Simulation summary

According to DFT (PBE), Ge3Si2C in Imm2, no. 44 (+3% uniaxial strain along [001]) has an average DOS within approximately ±0.2 eV of the Fermi level of 0.065 states/eV per atom.

According to DFT (PBEsol), MgCdS2 in I-42d, no. 122 has a density of 3.533 g/cm^3, a mean NN distance of 2.464 Å, an a of 5.727 Å, a cell length c of 11.51 Å and an average nearest-neighbor distance at the 4-coordinate S site of 2.485 Å.

At the DFT (PBE) level, Hg2CdTe3 in C2 (-1.2% biaxial strain in the (001) plane) shows a ΔE vs. the undeformed cell of 1.009 meV/atom and an average in-plane stress (σ_xx + σ_yy)/2 (tensile > 0) of -0.350 GPa.

According to DFT (LDA), Mn3SnN in R-3m, no. 166 (+2.4% biaxial strain in the (0001) plane) has an average DOS within approximately ±0.4 eV of the Fermi level of 0.627 states/eV per atom and a largest on-site spin moment of 3.090 μ_B. Experimentally, unstrained Mn3SnN (Pm-3m) has an ordered moment of 2.5 μB (powder, for Mn, 250 K, neutron diffraction).

At the PET-OMat-S (machine-learned potential) level, SnGeO4 in Cmmm, no. 65 (+1% biaxial strain in the (001) plane) shows a volume per atom of 11.3 Å^3/atom.

According to DFT (PBEsol), ScNiO3 in P4mm, no. 99 (at 4.5 GPa) has a volume change of -3.147 %.

At the mBJ level, KScSn2O6 in Amm2 (on the lattice of KScTi2O6) shows an average electron effective mass of 0.36 m0.

According to DFT (LDA), Sn2Sb2Te5 in R3m, no. 160 (+2% biaxial strain in the (0001) plane) has a ΔE vs. the undeformed cell of 5.531 meV/atom and an average in-plane stress (σ_xx + σ_yy)/2 (tensile > 0) of 1.369 GPa.

According to PET-OMat-S (machine-learned potential), VNbCN in P3m1, no. 156 has a shear modulus (VRH average) of 129.2 GPa, an E_Hill of 337.7 GPa, an elastic stiffness constant C11 of 496.5 GPa, an elastic stiffness constant C12 of 181.5 GPa, an elastic stiffness constant C13 of 180.9 GPa and an elastic stiffness constant C33 of 541.2 GPa.

According to DFT (PBE), InGaPSb in P3m1, no. 156 (-2% biaxial strain in the (0001) plane) has a min. optical phonon freq. at Γ (imag. as negative) of 36.37 cm⁻¹.

At the hybrid DFT (HSE06) level, PCl5 in P21/c shows a calculated band-gap energy of 3.82 eV.

According to DFT (PBE), a sheet of HfZrSeS3O2 has an a of 3.528 Å, a unit-cell parameter b of 5.034 Å, a mean NN distance of 2.120 Å, a height difference Δz between the highest and lowest atoms of 6.273 Å, a distance from selenium to the closest atom in its first coordination shell of 1.914 Å and a longest Se bond length in the first coordination shell of 1.914 Å.